Y3SiC (Pm-3m)
functional: DFT (PBEsol)
remark: without LO-TO splitting
top zone-centre optical mode: 461 cm-1

LuCoH6 (R-3m), +1.5% biaxial strain in the (0001) plane
functional: PET-OMAD-S+D3(BJ) (machine-learned potential)
average volume per atom: 7 Å³ per atom

YZrPd2 (Amm2)
functional: DFT (PBEsol)
remark: without LO-TO splitting
top zone-centre optical mode: 185 cm-1

Cu1 Ta2 (I4/mcm)
functional: hybrid DFT (HSE06)
calculated band gap: 0.0 eV

N1 Zn1 Zr2 (Cmcm)
functional: optB88-vdW
remark: doubtful: it includes the strain energy of another functional's geometry
formation energy per atom: -1.2 eV/atom

anatase TiO2 (I4_1/amd), biaxial ε_∥ = +1.6%, (001) plane
functional: DFT (LDA)
calculated E_g (direct): 2.300 eV
experimental value: unstrained TiO2 (anatase, I41/amd): smallest direct gap 3.98 eV (experiment quoted from earlier work)

In1 Pd1 Ti1 Zn1 (F-43m)
functional: HISS+SOC
calculated band gap: 0.0 eV

ScAlCO (R-3m)
functional: DFT (LDA)
calculated band gap: 0.3 eV